At the r2SCAN+rVV10 level, the (103) facet of Hg$_2$SnSe$_4$ (space group I$\bar{4}$) shows a surface energy γ of 0.5 J m-2.

At the r²SCAN level, Sc$_7$Ga(AsO$_4$)$_8$ (space group C2/m) shows a magnetic moment per atom of 0.0 μB/atom.

According to r2SCAN+rVV10, against HSE06's band edges, H$_{\mathrm{i}}$ in LiCaAs (space group P$\bar{6}$2m) has a defect donor level below the conduction band edge of 1.33 eV, an acceptor level above the VBM of 0.64 eV, a depth of the defect's deepest level from the nearer band edge of 0.64 eV and a H⁺ interstitial formation energy at the valence band edge of 0.92 eV.

According to GGA-PBEsol, emplectite (BiCuS$_2$) has a G of 26 GPa and an elastic modulus (E) of 68 GPa.

At the r²SCAN level, Ti$_3$SnO (space group Cmcm) shows a magnetic moment per atom of 0.0 μB/atom.

At the r2SCAN, for its lowest face level, Zr$_7$Pb$_2$C$_6$ (space group P$\bar{3}$m1) shows a surface energy of 0.16 J m-2 and a work function of 4.83 eV.

According to r²SCAN, Pt$_2$Ti$_9$N$_8$ (space group I4/mmm) has a crystallographic density D$_x$ of 7.71 g/cm³, a formation energy with respect to competing phases of 87 meV/atom, an E$_{coh}$ of 6.54 eV per atom and a DOS at the Fermi level of 0.40 per eV per atom.

Measurements on TiO2 (phase not stated) find a density of 4.3 g/cm³ and a cohesive energy of 458 kcal/mol, or 6.62 eV per atom (experimental atomization energy). At the r²SCAN level, TiO$_2$ (space group Pbcn) shows a crystallographic density D$_x$ of 4.26 g/cm³, a formation energy with respect to competing phases of 16 meV/atom and an E$_{coh}$ of 6.77 eV per atom.

At the HSE level, V5O6 (space group Cm) shows a theoretical energy gap of 1.0 eV.

According to r²SCAN, In2Nb6P3S6 (space group P-62m) has a crystallographic density D$_x$ of 5.39 g/cm³, a formation energy with respect to competing phases of 21 meV/atom, an E$_{coh}$ of 5.29 eV per atom and a DOS at the Fermi level of 0.18 per eV per atom.

At the r2SCAN+rVV10 level, Ho$_3$Er$_2$Se$_6$ (space group C2/m) (remark: 4f moments left out) shows a magnetic moment per atom of 0.0 μB/atom.

At the HSE level, Li$_{11}$CuMo$_6$O$_{24}$ (space group P1) shows a theoretical energy gap of 4.2 eV.

At the r2SCAN+D4 level, tetragonal BiOI (space group P4/nmm) shows a G of 20 GPa and an elastic modulus (E) of 50 GPa.

At the the study of a defect (r2SCAN, against HSE06's band edges) level, interstitial Ar in BaSi5BO2N7 (space group P1) shows a defect formation energy at mid-gap under the most favorable growth conditions of 4.28 eV and an energy to form the interstitial from its elemental reservoir at a mid-gap Fermi level of 4.28 eV.

According to r²SCAN, Fe$_3$Al$_2$B$_2$ (space group Cmmm) has an E$_{form}$ of the lowest-energy stoichiometric antisite pair of 1.20 eV.

At the r²SCAN level, Sc$_2$Ti$_3$N$_3$ (space group P6$_3$/mmc) shows a G of 109 GPa and an elastic modulus (E) of 271 GPa.

At the r²SCAN level, Au$_2$Al$_3$Ge (space group Pn$\bar{3}$m) shows a crystallographic density D$_x$ of 8.23 g/cm³, a formation energy with respect to competing phases of 89 meV/atom, an E$_{coh}$ of 3.87 eV per atom and a DOS at the Fermi level of 0.27 per eV per atom.

According to r²SCAN, NaBa$_2$IrO$_6$ (space group Fm$\bar{3}$m) has a crystallographic density D$_x$ of 6.86 g/cm³, a formation energy with respect to competing phases of -59 meV/atom, an E$_{coh}$ of 4.91 eV per atom and a DOS at the Fermi level of 0.59 per eV per atom.

Experimentally, GaS (P63/mmc) has a band gap of 2.59 eV (beta polytype, hexagonal, 77 K). According to HSE, beta-GaS (space group P63/mmc) has a theoretical energy gap of 2.3 eV.

According to r²SCAN, a neutral Al vacancy in Nd23Al6Zr5N24 (space group P-3m1) (remark: 4f moments left out) has a M$_{tot}$(with vacancy) − M$_{tot}$(pristine) of 0.00 μB.

At the r²SCAN level, a neutral S vacancy in K4Pd3S2 (space group P-3m1) shows a M$_{tot}$(with vacancy) − M$_{tot}$(pristine) of 0.00 μB.

According to r²SCAN, Ti2BN (space group Pmma) has a volume per atom of 10 Å3/atom.

At the band alignment (HSE06, as a correction to r2SCAN) level, the (113) facet of Ba$_4$Sr$_4$CaCd$_3$Mo$_4$O$_{24}$ (space group P$\bar{1}$) (against: GaAs) (remark: about 1.7 eV less on a face of like energy) shows a valence-band discontinuity ΔE$_v$ seen by holes from GaAs (HSE06 hybrid functional) of 1.53 eV.

According to r²SCAN, Ti$_7$C$_5$As$_4$ (space group R$\bar{3}$m) has an enthalpy of formation of -0.8 eV per atom.

At the r2SCAN+rVV10 level, GaHfSe$_3$ (space group P$\bar{3}$m1) shows a G of 23 GPa and an elastic modulus (E) of 56 GPa.

According to GGA-PBEsol, Ba3YIn2O4 (space group P-42m) has a magnetic moment per atom of 0.0 μB/atom.

According to G0W0 from r2SCAN (with r2SCAN's spin-orbit coupling added), Zn$_3$TeO$_6$ (space group R$\bar{3}$) has a theoretical G0W0+SOC direct band gap of 4.00 eV and a theoretical difference between the direct and fundamental band gaps (G0W0+SOC) of 0.17 eV.

According to r2SCAN+rVV10, Rb$_4$Tl$_2$PbHg$_8$CdS$_{16}$ (space group F222) has a K$_0$ of 24 GPa.

According to r²SCAN, V$_{\mathrm{Pd}}$[0] in Sr$_5$La$_2$Pd$_{17}$ (space group P$\bar{3}$m1) (Pd-rich growth conditions) has a formation energy E$_f$ of 0.9 eV.

According to r2SCAN+rVV10, Tl$_3$CaHgTa$_3$O$_{14}$ (space group R$\bar{3}$m) has a crystallographic density D$_x$ of 9.31 g/cm³, a formation energy with respect to competing phases of 20 meV/atom and an E$_{coh}$ of 5.59 eV per atom.

At the HSE level, GdVO$_4$ (space group I4$_1$/amd) shows a theoretical energy gap of 4.5 eV.

At the r2SCAN+rVV10 level, Li$_2$HgGeSe$_4$ (space group Pna2$_1$) shows an enthalpy of formation of -0.7 eV per atom.